First-principles data

| Compound | Space group | System | Functional | Remark | Result | expt. |
|---|---|---|---|---|---|---|
| NiTiGe | P-62m | - | r2SCAN | - | atomic volume 13.7 Å³ per atom | - |
| Nb6InBi | Pm-3 | - | HSE06 | - | softest optical mode frequency at q = 0 (negative if unstable) -111.8 cm-1 | - |
| Zn2Hg3Te5 | I-4m2 | -2.4% [001] uniaxial strain | r²SCAN+D3(BJ) | - | calculated lowest direct band-gap energy E_dir 0.359 eV | - |
| NiAg4 | C2/m | - | SOGGA | doubtful | total magnetic moment per atom 0.01 μ_B/atom | - |
| Sr5SSe4 | I4/mmm | at 1 gigapascals | DD-r²SCANH | - | calculated lowest direct band-gap energy E_dir 3.884 eV | - |
| AlGaPN | P-4m2 | - | PBEsol | - | elastic stiffness constant C33 167.9 GPa; elastic stiffness constant C44 83.64 GPa; ν_VRH 0.278; theoretical Vickers hardness (H_v, empirical model) 9.581 GPa; longitudinal sound speed in the polycrystalline material 7.274 km s⁻¹; polycrystalline transverse sound velocity 4.032 km s⁻¹ | - |
| At2Cl | C2 | - | rVV10 | - | average Cl-site bond length (2 nearest neighbors) 2.757 Å | - |
| Ag2ZnPbSe4 | I-4 | - | r2SCAN | - | atomic volume 27.1 Å³ per atom | - |
| CdGeTeO6 | P312 | - | PBEsol | without LO-TO splitting | highest-frequency Γ mode without LO–TO splitting 684 cm-1 | - |
| Ga2InPtLa | F222 | - | HSE06 | - | near-Fermi-level density of states (DOS, window half-width ≈ 0.4 eV) 0.380 states/eV per atom | - |
| Al2CuZnPd4 | Cmmm | - | HISS | - | calculated energy gap 0.00 eV | - |
| MgScAgNi | F-43m | - | HISS | - | softest optical mode frequency at q = 0 (negative if unstable) 84.01 cm-1 | - |
| Pd2CoAu | P4/mmm | - | HSE06 | - | ΔE_f -0.23 eV/atom | - |
| YLa2Cl3 | C2/m | - | HSE12s | - | calculated energy gap 0.00 eV | - |
| perovskite potassium magnesium fluoride | Pm-3m | - | PBEsol | - | ν_VRH 0.234; longitudinal sound speed in the polycrystalline material 6.554 km s⁻¹; polycrystalline transverse sound velocity 3.861 km s⁻¹; Debye temperature (elastic) 546.2 K | Poisson's ratio = 0.233 (cubic perovskite, 293 K, Hill average of single-crystal elastic constants, ultrasonic pulse), longitudinal speed of sound = 6.669 km/s (perovskite, single crystal, 293 K, Hill average of single-crystal constants, ultrasonic pulse), transverse speed of sound = 3.938 km/s (perovskite, single crystal, 298 K, Hill average of single-crystal constants, ultrasonic pulse), Debye temperature = 547 K (295 K, from elastic constants, from the room-temperature average sound velocity listed by Poirier) |
| pyrite-type lead dioxide | Pa-3 | under +4.5% shear between [110] and [001] | PET-MAD-S 1.6+D3(BJ) (machine-learned potential) | without LO-TO splitting | highest-frequency Γ mode without LO–TO splitting 565 cm-1 | unstrained PbO2 (P42/mnm): highest zone-centre phonon = 653 cm⁻¹ (Raman) |